{"compound": "cubic titanium disulphide", "method": "MS0", "remark": "doubtful: the gap is so narrow that the bands may be crossed or inverted", "calculated band gap [eV]": 0.11, "experiment": "TiS2 (C6 (CdI2 type), P-3m1): optical gap 0.7 eV (298 K, near-stoichiometric, slightly Ti-rich)"}
{"compound": "Ti4Pt4In2BiSb", "space_group": "I-4", "method": "HSE06", "calculated band gap [eV]": 1.24}
{"compound": "Ba2PbV6O18", "space_group": "C222", "method": "HSE06", "calculated band gap [eV]": 4.48}
{"compound": "Nb6RuAu", "space_group": "Pm-3", "method": "PBEsol", "calculated band gap [eV]": 0.00}
{"compound": "LiZrPtIn", "space_group": "F-43m", "system": "biaxial ε_∥ = +2%, (001) plane", "method": "HSE06", "calculated band gap [eV]": 1.35}
{"compound": "ordered SnS0.5Te1.5", "space_group": "P-3m1", "method": "HSE06", "calculated band gap [eV]": 0.00}
{"compound": "Sc2S", "space_group": "P-3m1", "system": "+3.6% strain applied along the [1-100] axis", "method": "PBEsol", "calculated band gap [eV]": 0.00}
{"compound": "Sc2Se2Te", "space_group": "Immm", "system": "biaxial ε_∥ = +1%, (100) plane", "method": "WC", "calculated band gap [eV]": 0.62}
{"compound": "Hg3CdSe2Te2", "space_group": "Pmm2", "system": "with the lattice vectors of Hg3ZnSe2Te2", "method": "HSE06", "calculated band gap [eV]": 0.30}
{"compound": "aluminum orthoniobate (AlNbO4)", "space_group": "P2/c", "system": "biaxial ε_∥ = -1%, (100) plane", "method": "HSE06", "calculated band gap [eV]": 4.82}
{"compound": "Mg2Rh3In", "space_group": "Cmmm", "system": "-2.25% strain applied along the [100] axis", "method": "optB88-vdW", "calculated band gap [eV]": 0.00}
{"compound": "SrAlSi2", "space_group": "P-3m1", "system": "with the lattice vectors of LaAlSi2", "method": "MS2", "calculated band gap [eV]": 0.00}
{"compound": "BiIn2SbTe6", "space_group": "Pm", "method": "r2SCAN", "calculated band gap [eV]": 0.22}
{"compound": "BaAg2TiF8", "space_group": "P2/m", "system": "biaxial ε_∥ = -0.75%, (100) plane", "method": "LDA", "calculated band gap [eV]": 1.84}
{"compound": "In6N3PAs2", "space_group": "P31m", "system": "under 2 GPa", "method": "PBEsol", "calculated band gap [eV]": 0.00}
{"compound": "Cd3Pt4Li", "space_group": "I4/mmm", "system": "with the lattice vectors of Cd3Pt4In", "method": "BEEF-vdW", "calculated band gap [eV]": 0.00}
{"compound": "Co4Ga3Ge", "space_group": "P4/mmm", "system": "uniaxial strain ∥ [110]: +1%, transverse dimensions constant", "method": "HSE12s", "calculated band gap [eV]": 0.00}
{"compound": "SnAg4In3", "space_group": "P-6m2", "method": "MS-B86bl", "calculated band gap [eV]": 0.00}
{"compound": "Zr4Ag", "space_group": "I4/mmm", "method": "HSE06", "calculated band gap [eV]": 0.00}
{"compound": "Ba2CrVSO5", "space_group": "I4mm", "system": "with the lattice vectors of Ba2CrNbSO5", "method": "PBEsol+DMFT", "calculated band gap [eV]": 0.95}
{"compound": "NiRh2Zn3", "space_group": "P4/mmm", "method": "r²SCAN+SOC", "calculated band gap [eV]": 0.00}
{"compound": "BaTl2Se4", "space_group": "Cccm", "method": "rev-vdW-DF2", "calculated band gap [eV]": 0.85}
{"compound": "LiCuInAlTe4", "space_group": "I-4", "system": "+3% strain applied along the [110] axis", "method": "HSEsol", "calculated band gap [eV]": 1.99}
{"compound": "V4AlZn5", "space_group": "P1", "method": "WC", "calculated band gap [eV]": 0.00}
{"compound": "Sn3As2SeS5", "space_group": "P1", "system": "biaxial ε_∥ = -1%, (010) plane", "method": "LDA", "calculated band gap [eV]": 0.00}
{"compound": "Ba2ZrNbO6", "space_group": "Fm-3m", "method": "HSE06", "calculated band gap [eV]": 0.00}
{"compound": "epsilon-indium(II) selenide", "system": "biaxial ε_∥ = +2.4%, (0001) plane", "method": "HSE06+D3(BJ)", "calculated band gap [eV]": 0.68, "experiment": "unstrained InSe (P-6m2): band gap 1.31 eV (4 K, near-band-edge photoluminescence peak)"}
{"compound": "Ag5BiF8", "space_group": "C2/m", "system": "with the lattice vectors of Ag5InF8", "method": "M06-SX", "calculated band gap [eV]": 3.59}
{"compound": "BeCd3S4", "space_group": "P-43m", "method": "mTASK", "calculated band gap [eV]": 3.56}
{"compound": "YGdAl4", "space_group": "F-43m", "method": "SOGGA", "calculated band gap [eV]": 0.00}
{"compound": "MgHgZnSe3", "space_group": "P3m1", "method": "r²SCANh", "calculated band gap [eV]": 1.27}
{"compound": "La2InFeO6", "space_group": "R-3", "system": "on the lattice of La2GaFeO6", "method": "PBEsol+DMFT", "calculated band gap [eV]": 3.54}